ZnZr$_{4}$In$_{5}$ (space group P4/mmm)
functional: PBEsol
E$_{f}$: -0.26 eV per atom

C$_{18}$H$_{12}$N$_{2}$O$_{2}$ (space group P$\bar{1}$)
functional: r²SCAN+D3(BJ)
m$_{e}$*: 4.63 m_0

Nb$_{10}$Mo (space group C2/m)
functional: LDA
mean density of states in a window of roughly ±0.4 eV centred on E$_{F}$: 1.301 states/eV per atom

TaHf$_{2}$S$_{2}$Se$_{4}$ (space group P3m1)
functional: HSE06
mean density of states in a window of roughly ±0.2 eV centred on E$_{F}$: 0.211 states/eV per atom

HoSe (space group I4/mmm), +2% uniaxial deformation along [100]
functional: PET-OMat-S (machine-learned potential)
energy relative to the unstrained structure: -0.075 meV atom⁻¹
tension-positive uniaxial stress: 0.101 GPa

Ta$_{3}$NbW$_{2}$C$_{3}$ (space group P3m1), P3m1 ordered phase, 25% dissimilar pairs
functional: HSEsol
remark: doubtful: it includes the strain energy of another functional's geometry
configurational energy relative to the ordered P3m1 structure containing 0% unlike pairs: -16.64 meV atom⁻¹

CO$_{2}$ (space group R$\bar{3}$c)
functional: HSE06+D3
calculated E$_{g}$^dir: 8.466 eV

Cd2SiGeP3Sb (space group P1)
functional: PBEsol
E$_{f}$: -0.07 eV per atom

Pd$_{8}$Sn$_{3}$ (space group C2/m)
functional: HSE06
V/N: 16.2 Å³ per atom

SnGe$_{3}$Pb$_{6}$ (space group R3m)
functional: vdW-DF3-opt2
mean density of states in a window of roughly ±0.2 eV centred on E$_{F}$: 0.258 states/eV per atom

C4H14Br2CoN2O6 (space group P21/c)
functional: r2SCAN
remark: doubtful
hole effective mass m$_{h}$* harmonically averaged over directions: 5.158 m_0

Ag7Ge (space group Fm-3m), on the lattice of Pd7Ge
functional: PBEsol
bulk modulus: 234 GPa

Sr$_{3}$NiO$_{4}$ (space group R$\bar{3}$c)
functional: PBEsol
max. atomic spin moment m$_{s}$: 1.251 μB

BaMgCu (space group P4/nmm), +2% (001) biaxial strain
functional: HSE12s
calculated bandgap energy: 0.00 eV

CIN (space group R3m), at a pressure of 1 GPa
functional: MN15-L
m$_{e}$*: 0.72 m_0

chalcopyrite AgGaS$_{2}$, +0.8% (100) biaxial strain
functional: PBEsol
V/N: 21.0 Å³ per atom
measured: unstrained AgGaS2 (I-42d): volume 21.15 Å³/atom (diffraction)

AgBC$_{4}$N$_{4}$ (space group P$\bar{4}$3m)
functional: r2SCAN
calculated E$_{g}$^dir: 4.634 eV

BaTiPb$_{2}$O$_{6}$ (space group P4mm)
functional: r2SCAN
m$_{e}$*: 0.25 m_0

IrAl$_{2}$ (space group Fm$\bar{3}$m)
functional: LDA
elastic stiffness constant C$_{44}$: 44.83 GPa
polycrystalline Poisson's ratio ν (Hill average): 0.368
polycrystalline longitudinal sound velocity: 5.023 km s⁻¹
polycrystalline shear wave velocity: 2.292 km s⁻¹
Debye temperature derived from elastic moduli: 303.1 K

C$_{7}$H$_{9}$NO$_{2}$Se (space group P1), constrained to the C$_{7}$H$_{9}$NO$_{2}$S lattice
functional: r²SCAN+rVV10
calculated E$_{g}$^dir: 4.317 eV

SnBi4S7 (space group Cm), -4.5% uniaxial strain along [100], other dimensions held
functional: HSE06
mean NN distance: 2.725 Å
d$_{min}$(S–first shell): 2.623 Å
d$_{max}$ from S to its first coordination shell: 3.076 Å

Co5Ti6 (space group Immm)
functional: HSEsol
mean density of states in a window of roughly ±0.4 eV centred on E$_{F}$: 0.705 states/eV per atom

Ta2Pd4Cu3 (space group C2/m)
functional: PET-OMat-S (machine-learned potential)
polycrystalline shear modulus in the Voigt-Reuss-Hill approximation: 67.52 GPa
VRH Young's modulus: 180.5 GPa
polycrystalline Poisson's ratio ν (Hill average): 0.337
polycrystalline longitudinal sound velocity: 4.704 km s⁻¹
polycrystalline shear wave velocity: 2.335 km s⁻¹
Debye temperature derived from elastic moduli: 319.4 K

Ca$_{2}$CoO$_{3}$ (space group Immm), constrained to the Ca$_{2}$MnO$_{3}$ lattice
functional: PBEsol
mean NN distance: 2.240 Å
mean Co-site bond distance (CN = 6): 2.244 Å

Fe$_{6}$PtPdNi$_{2}$ (space group P4mm), -4.5% biaxial strain in (001), no Poisson relaxation
functional: PBEsol
mean NN distance: 2.424 Å
d$_{min}$(Ni–first shell): 2.412 Å
d$_{max}$ from Ni to its first coordination shell: 2.530 Å

Ti$_{3}$Au$_{2}$In (space group P4/mmm), at a pressure of 8 GPa
functional: r²SCAN-L
mean density of states in a window of roughly ±0.2 eV centred on E$_{F}$: 0.773 states/eV per atom
spin polarization near the Fermi level: 6.77 %

Na3PO4 (space group Pnma)
functional: PBEsol
E$_{f}$: -2.21 eV per atom
measured: Na3PO4 (P-421c): formation enthalpy -1917.4 kJ/mol, or -2.4841 eV/atom (298 K)

Cs$_{2}$NiTe$_{2}$ (space group C2/m)
functional: PBEsol
calculated E$_{g}$^dir: 0.795 eV

GaAl$_{6}$Sb$_{4}$As$_{3}$ (space group R3m), +3% biaxial strain in (0001), no Poisson relaxation
functional: HSE06
calculated E$_{g}$^dir: 0.779 eV
energy relative to the unstrained structure: 21.62 meV atom⁻¹
average of the two in-plane principal stresses (tension taken as positive): 4.061 GPa

TiSb3P (space group Pm), +2% uniaxial strain along [010]
functional: LDA
mean density of states in a window of roughly ±0.2 eV centred on E$_{F}$: 0.699 states/eV per atom
tension-positive uniaxial stress: 1.609 GPa

TlYbBr$_{3}$ (space group Pm$\bar{3}$m), constrained to the CsYbBr$_{3}$ lattice
functional: HSE06
polycrystalline Poisson's ratio ν (Hill average): 0.279
polycrystalline longitudinal sound velocity: 2.471 km s⁻¹
polycrystalline shear wave velocity: 1.367 km s⁻¹
Debye temperature derived from elastic moduli: 136.2 K

Ga$_{4}$N$_{2}$PAs (space group P3m1)
functional: HSE06
remark: doubtful: it includes the strain energy of another functional's geometry
E$_{f}$: -0.19 eV per atom